DFT results

Crystal	Symmetry	System	experiment	Theory	Remark	Result
Pb3CdTe4	R-3m	cadmium-site indium, sublattice concentration 1/4	-	DFT-PBEsol	-	substitution energy 0.18 eV
NaSbTe2	R-3m	(11-20) surface, 6.5 Å film	-	DFT-PBEsol	-	ionization potential 4.36 eV
HfZrO4 (HZO)	Pc	-	-	revTPSS	-	computed band gap 4.06 eV
AlN (aluminum nitride)	-	(11-20) slab, 11.0 Å thick layer	bulk AlN (P63mc): band gap = 6.28 eV	DFT-PBE	-	computed band gap 2.95 eV
PtPb	-	(10-10) film, about 11 Å thick	-	DFT-PBE	doubtful: the k-mesh, or the interpolation on it, may be too coarse	density of states within about 0.2 eV of the Fermi level 0.491 states/eV per atom
Re3Ir(100) surface	I4/mmm	3.9 Å thick layer	-	DFT-PBE	doubtful: it includes the strain energy of another functional's geometry	surface energy 3.63 J/m²
Ru2GeSi	P21	-	-	PET-MAD-S 1.6 (machine-learned potential)	-	lowest optical phonon at the zone centre (negative if imaginary) 114.4 cm⁻¹
NbW2Mo2	I4mm	-	-	PET-MAD-S 1.6 (machine-learned potential)	-	shear modulus (Hill average) 87.50 GPa; Young's modulus (Hill average) 228.5 GPa; elastic constant C11 330.4 GPa; elastic constant C12 130.1 GPa; elastic constant C13 130.2 GPa; elastic constant C33 319.6 GPa
stishovite (silicon dioxide)	P4_2/mnm	(001) slab, 4.0 Å thick layer	bulk SiO2 (P42/mnm): optical gap = 8.75 eV (single crystal, 290 K, optical absorption threshold)	HSE06@PBE	-	computed band gap 3.95 eV
Na2PbO2	P212121	(010) surface, 6.8 Å film	-	DFT-PBEsol	-	mean distance to the nearest neighbour 2.178 Å; distance between the film's outermost nuclei 9.040 Å; shortest distance between two atoms 2.103 Å
orthorhombic BaF2	Pnma	-	BaF2 (fluorite, Fm-3m): band gap = 10.59 eV (low temperature)	r²SCAN+rVV10	-	computed band gap 7.72 eV
B20 manganese monosilicide	-	-	formation enthalpy = -14.48 kcal/mol (298 K)	DFT (LDA)	-	formation energy -0.55 eV per atom
Li2MnCl4	Fmmm	neutral vacant chlorine site (5-fold site), 28-atom host supercell, chemical potentials taken from the elemental phases	-	PET-OMat-S (machine-learned potential)	-	formation energy 3.83 eV
In4AlGaN6	Cm	neutral nitrogen self-interstitial, simulation box of 36 atoms	-	DFT-HSE06	-	computed gap between filled and empty levels 0.486 eV; net spin moment of the cell 1 μB; largest spin moment on one atom 0.271 μB
In4Se3S	Cm	2D slab, 1L nanosheet	-	PBEsol+D3(BJ)	doubtful	electron affinity 4.49 eV
HfZrC2	R-3m	carbon-site nitrogen, sublattice concentration 1/14	-	DFT-PBEsol	-	density of states within about 0.4 eV of the Fermi level 0.155 states/eV per atom